Calculated properties

We ran HSE06 on NaSr2SiI in P4mm, #99 and found that its theoretical Eg is 0.28 eV. When AgCu3O2 in Cmce, #64 ((001)-plane biaxial strain: -1%) is calculated with r2SCAN, the theoretical Eg is 0.67 eV. When Ru2Pt2GeSi3 in Pm, #6 is calculated with r2SCAN, the theoretical Eg is 0.00 eV. We ran r2SCAN on CdSn2O3 in C2/m, #12 (-2.4% uniaxial strain parallel to [010]) and found that its theoretical Eg is 1.37 eV. When InAlN2 in P3m1, #156 (at the lattice parameters of InGaN2) is calculated with GW (G0W0@PBE), the theoretical Eg is 1.74 eV. When Al0.5In0.5N (alloy, wurtzite, P63mc) is measured, the optical gap is 2.56 eV (film, sputtered on sapphire, degenerate n-type 10^20-10^21 cm-3, Burstein-Moss shifted). When delafossite CuInO2 in R-3m (+1% biaxial strain in the (10-10) plane) is calculated with LDA, the theoretical Eg is 0.35 eV. When PbSnSTe in Pmm2, #25 ((001)-plane biaxial strain: -1%) is calculated with r2SCAN, the theoretical Eg is 0.00 eV. When NaBaZrBiO6 in F-43m (+1% biaxial strain in the (001) plane) is calculated with HSE06@PBE, the theoretical Eg is 2.96 eV. When PbSn9 in C2, #5 (under 1 GPa pressure) is calculated with r2SCAN, the theoretical Eg is 0.00 eV. When Cu2SnO4 in Fd-3m, #227 is calculated with rVV10, the theoretical Eg is 0.00 eV. When SbBN2 in Pmma, #51 is calculated with LDA, the theoretical Eg is 0.00 eV. When Sn2Ge3SiN8 in Cm, #8 is calculated with HSE06@PBE, the theoretical Eg is 2.33 eV. When SrCaAsBr in Pmm2 (on the lattice of SrCaAsI) is calculated with rev-vdW-DF2, the theoretical Eg is 0.47 eV. We ran PBEsol on PtNi3GeSi3 in Pm, #6 (under 4 GPa pressure) and found that its theoretical Eg is 0.00 eV. We ran GW (G0W0@PBE) on β-GaS and found that its theoretical Eg is 2.33 eV. In the lab, GaS (P63/mmc) shows a band gap of 2.62 eV (beta, hexagonal layered, single crystal, 10 K, optical transmission). We ran optB88-vdW on an isolated sheet of MoSSe and found that its theoretical Eg is 0.00 eV.